First-principles data

[r2SCAN+U] V2Cr2AlLiO8 (Cmc2_1): atomic volume = 9.8 Å3/atom
[HSE06] Bi2O2S (bismuth oxysulfide) (Pnnm): computed E_g (direct) = 2.04 eV
[r2SCAN+D4] UVO11AsSe (P-1): calculated density = 4.27 g/cm3
[r2SCAN] KSr2ThRhZn3 (P3m1): computed E_gap = 0.00 eV
[r2SCAN+U] Mg4CuO5 (C2/m), (10-2) face: valence band maximum below the vacuum level = 5.05 eV
[rev-vdW-DF2] TiNb2MoO10 (P21): atomic volume = 13.7 Å3/atom
[r2SCAN] NaOH·H2O (P2_1/c): calculated density = 1.74 g/cm3, ΔE vs. competing phases = -10 meV/atom, cohesive energy = 3.56 eV per atom; vs experiment: NaOH(H2O)1 (orthorhombic, Pbca): density = 1.72 g/cm³
[r2SCAN] Ru12Tl12O41 (Imm2): atomic volume = 12.4 Å3/atom
[r2SCAN] Ag2W2O7 (silver ditungstate) (P-1): formation energy per atom = -1.75 eV per atom
[r2SCAN+rVV10] Ba4LiNa3Te4F4 (P-42m), (100) face: γ_surf = 0.68 J m-2
[r2SCAN] Sr2Si5N8 (Cc): total magnetic moment per atom = 0.00 μB/atom
[r2SCAN] Rh5In4Li2NaF30 (P-3), (0001) face: valence band maximum below the vacuum level = 5.22 eV
[r2SCAN] Hg4Sc7B12 (P-3m1): computed E_gap = 0.00 eV
[r2SCAN+rVV10] In3AlN4 (I-42m): atomic volume = 14.0 Å3/atom
[r2SCAN] GeSe (germanium selenide) (P2_13): total magnetic moment per atom = 0.00 μB/atom
[DD-r2SCANH with spin-orbit coupling] Ga4InHg4KSe6S6 (P1): computed E_gap = 2.26 eV
[r2SCAN+rVV10] GaCaSbO (R3m): atomic volume = 21.4 Å3/atom
[r2SCAN] Cu2GdO4 (C2/c), (10-1) face: γ_surf = 1.60 J m-2
[r2SCAN] Au2Ta (Immm), (100) face: work function = 4.75 eV
[r2SCAN] Y2Mo3O12 (yttrium molybdate) (R-3c): incompressibility = 46 GPa
[r2SCAN] Au2CuHf2 (I4/mmm): atomic volume = 17.8 Å3/atom
[r2SCAN] Ga4ZnPt4Si3 (P-43m): total magnetic moment per atom = 0.00 μB/atom
[HSEsol] MgBa3GeAs4 (C2): formation energy per atom = -1.00 eV per atom
[r2SCAN] Nb35MgN18 (Cm), (110) face: γ_surf = 2.99 J m-2
[r2SCAN] Ni2B (dinickel boride) (Fm-3m): shear modulus of elasticity = 83 GPa, elastic modulus = 223 GPa
[r2SCAN] PrAcAl2O6 (R32) (remark: 4f moments left out): total magnetic moment per atom = 0.00 μB/atom
[r2SCAN+rVV10] BeF2 (beryllium fluoride) (C2/m): atomic volume = 15.1 Å3/atom; vs experiment: BeF2 (P6222): volume = 12.43 Å³/atom (diffraction)
[r2SCAN] SnHfO4 (P2_12_12): incompressibility = 190 GPa
[r2SCAN] Fe6Ge2N (I4/mmm): formation energy per atom = -0.01 eV per atom
[r2SCAN] erbium stannate pyrochlore: formation energy per atom = -2.87 eV per atom
[r2SCAN] Zr7GdO15F (Cm): atomic volume = 11.7 Å3/atom
[r2SCAN+rVV10] Mg3ZnTe4 (P-43m): atomic volume = 32.1 Å3/atom